First-principles data

compound & space group & case & theory & remark & result & lab value \\
\hline
Ga3ScAl2N6 & P31m & Pb substituting for Ga, 16.7% Pb & GGA-PBE & - & total spin moment per cell 0.937 μ_B; largest local magnetic moment (spin contribution) 0.139 μ_B & - \\
hexagonal HgCaP & P$\bar{6}$2m, hexagonal & - & revPBE & - & DOS near E$_{F}$ (about ±0.4 eV) 0.380 states/eV per atom & - \\
cubic Zn$_{8}$AuAg$_{7}$ & Pm$\bar{3}$m, cubic & - & MACE-MPA-0 (machine-learned potential) & doubtful: the cell and its end members may not have kept one structure & energy relative to the composition-weighted average of AgZn and AuZn in their Pm$\bar{3}$m forms -2.617 meV atom⁻¹ & - \\
rhombohedral MoVTa$_{2}$O$_{6}$ & R3, rhombohedral & - & WC & doubtful: it includes the strain energy of another functional's geometry & energy relative to the composition-weighted average of V$_{3}$MoO$_{6}$ and Ta$_{3}$MoO$_{6}$ in their R3 forms -60.38 meV atom⁻¹ & - \\
Ta3Nb3C2N & P3 & - & PET-MAD-S 1.6 (machine-learned potential) & - & formation energy from the elements -0.8 eV/atom & - \\
hexagonal YLa$_{3}$ & P6$_{3}$/mmc, hexagonal & Lu$_\text{Y}$ center, 1/6 substitution & SevenNet-0 (machine-learned potential) & - & substitution energy E$_{sub}$ 0.0 eV & - \\
zinc selenide (ZnSe) & - & thin film exposing the (110) face, thickness t ≈ 12 Å & WC & - & ionization energy 5.6 eV & - \\
monoclinic SnCs$_{4}$GeI$_{11}$Cl & Cm, monoclinic & - & r²SCAN & - & formation energy from the elements -1.2 eV/atom & - \\
rhombohedral ordered Ge$_{0.6}$Si$_{0.4}$ & R$\bar{3}$m, rhombohedral & Si$_\text{i}$[0] center, supercell of 30 atoms, under germanium-rich conditions & PET-OMat-S (machine-learned potential) & - & defect formation enthalpy ΔH$_{f}$ 3.3 eV & - \\
trigonal ordered InSe$_{0.5}$S$_{0.5}$ & P3m1, trigonal & nanosheet, 2-layer & PET-OMat-S+D3(BJ) (machine-learned potential) & - & energy of cleavage 0.3 J m⁻² & - \\
monoclinic Bi$_{4}$Sb$_{2}$Te$_{9}$ & C2/m, monoclinic & nanosheet, 2-layer & PBE+D3(BJ) & - & mean nearest-neighbor separation 3.057 angstrom; thickness d from the bottommost to the topmost atom 17.78 angstrom; average interlayer distance d 10.15 angstrom & - \\
hexagonal tungsten disulfide (WS$_{2}$) & P6$_{3}$/mmc, hexagonal & nanosheet, layer count 1 & PBE+D3(BJ) & - & electron affinity χ 3.7 eV & WS2 (R3m): electron affinity = 3.62 eV (film, 1 layer, inverse photoemission with UPS) \\